ScInN2 (P4/mmm), (110) surface, 6.8 Å film by HSE06 hybrid DFT => electron affinity 3.31 eV
SrCaNbTiO6 (Pmmm) by DFT-LDA (remark: doubtful: it includes the strain energy of another functional's geometry) => energy of mixing from Sr2NbTiO6 and Ca2NbTiO6 in the P4/mmm structure 1.043 meV/atom
ordered Hf0.75Zr0.25O2 (No. 38), neutral missing O atom (site 5 of 6), relative to the pure elements, supercell of 24 atoms by MACE-MPA-0 (machine-learned potential) => defect formation energy 5.76 eV
YScTa2O8 (No. 3) by TPSS => computed widest gap near the Fermi level 4.306 eV, computed gap between filled and empty levels 4.306 eV
L10 FePt (P4/mmm), (110) surface, 11.4 Å film by DFT (PBE) => work function 4.94 eV
Ni3Sn4 (C2/m), (110) surface, 7.6 Å film by optB88-vdW => density of states within about 0.2 eV of the Fermi level 0.698 states/eV per atom
Co, (111) thin film, ca. 10 Å thick, outermost cobalt exchanged for palladium by DFT (PBEsol) => work function 5.11 eV
monoclinic GaAlO3, (001) face, 22.0 Å thick film by PBE+D3 => electron affinity 5.12 eV
Ge (Ia-3), (110) surface, 4.9 Å film, hydrogen-capped by DFT-LDA => surface energy relative to the bulk and H2 molecules 0.256 J/m²
LaHg2 (No. 191), (11-20) face, 5.0 Å thick film by DFT-LDA => surface energy 1.07 J/m²
InPS4 (No. 5), Ge substituting for P, biaxial ε∥ = +0.75% on (100), doping level 1/5 by DFT (PBEsol) => lattice constant a 8.001 Å, lattice constant b 9.020 Å, lattice constant c 5.627 Å, mean distance from the doped site to its 4 nearest neighbours 2.217 Å, change in volume per atom -0.045 %
CuSnO2 (No. 99), 2D sheet, N = 2 layers by r2SCAN meta-GGA => density of states within about 0.2 eV of the Fermi level 0.229 states/eV per atom
ordered Si0.375Ge0.625 (No. 215) by DFT (PBEsol) => bulk modulus 78 GPa
Pt3NiGeSi3 (No. 6), neutral interstitial H atom, relative to the pure elements, supercell of 32 atoms by vdW-DF-cx (remark: doubtful: it includes the strain energy of another functional's geometry) => defect formation energy 0.96 eV
Pd6BiSb3Se4 (No. 8) by PET-OMAD-S (machine-learned potential) => volume 20.4 Å³ per atom
Ba2Sr2MoRuO8 (Amm2), neutral Ba vacancy (site 1 of 2), 28-atom cell, from the pure elements by DFT (PBEsol) (remark: doubtful: it includes the strain energy of another functional's geometry) => defect formation energy 5.59 eV
MoN (No. 139) by DFT (PBEsol) (remark: doubtful: it includes the strain energy of another functional's geometry) => energy of formation -0.27 eV per atom [observed: MoN (phase not stated): formation enthalpy = -17 kcal/mol]
thiospinel NiCo2S4 by DFT (PBEsol) => lattice constant a 9.196 Å, density 5.206 g/cm³, mean distance to the nearest neighbour 2.159 Å, mean distance from Ni to its 4 nearest neighbours 2.136 Å [observed: a = 9.392 Å (powder)]
ordered NaTa0.5Nb0.5O3 (No. 146) by DFT (PBE) => volume 12.3 Å³ per atom
W3VS8 (No. 25), neutral vanadium on the W site (site 2 of 3), periodic cell with 24 atoms by PBE+D3(BJ) => mean outward shift of the defect site's first shell of neighbours -0.052 Å, largest shift of a host atom 0.053 Å
half-Heusler TiPtGe (F-43m), Co substituting for Pt, 1 in 8 by DFT (PBE) => lattice constant a 5.949 Å, mean distance from the doped site to its 8 nearest neighbours 2.469 Å, change in volume per atom -1.884 %
Co3Si (P63/mmc) by DFT (PBEsol) => density of states within about 0.2 eV of the Fermi level 1.107 states/eV per atom
fcc La, (001) face, 5.1 Å thick film by DFT (PBE) => work function 2.81 eV [observed: La (phase not stated): work function = 3.3 eV (thermionic)]
cubic SrTiO3 (No. 221), La substituting for Sr, 1 of 8 replaced by DFT (PBE) (remark: doubtful) => net spin moment of the cell 0.132 μB, largest spin moment on one atom 0.013 μB
HfSiC2 (No. 156), Sb substituting for Si (site 2 of 2), 1 of 8 replaced by rSCAN => computed widest gap near the Fermi level 1.064 eV, computed gap between filled and empty levels 0.000 eV
ZrSeTe (No. 156), neutral missing Zr atom, periodic cell with 27 atoms by PBE+D3(BJ) => density of states within about 0.4 eV of the Fermi level 0.376 states/eV per atom
ordered In0.75Al0.25N (No. 156), (11-20) face, 5.1 Å thick film by DFT (PBE) => electron affinity 4.67 eV
rhombohedral Bi2Te3 (R-3m), sheet, 2 layers by rev-vdW-DF2 => mean electron mass 0.08 electron masses
ordered Sc0.8Al0.2N (No. 71), (010) face, 4.4 Å thick film by HSEsol => computed band gap 1.84 eV
ordered In0.5Ga0.5S (No. 164), 2D sheet, 1 ML by rev-vdW-DF2 (remark: doubtful) => ionization potential 6.72 eV
Ca2NCl (No. 166), (11-20) face, 7.2 Å thick film by DFT (PBE) (remark: doubtful: it includes the strain energy of another functional's geometry) => surface energy 1.03 J/m²
ScInCS (No. 156), neutral missing C atom, periodic cell with 36 atoms by DFT (PBEsol) => computed widest gap near the Fermi level 0.468 eV, computed gap between filled and empty levels 0.000 eV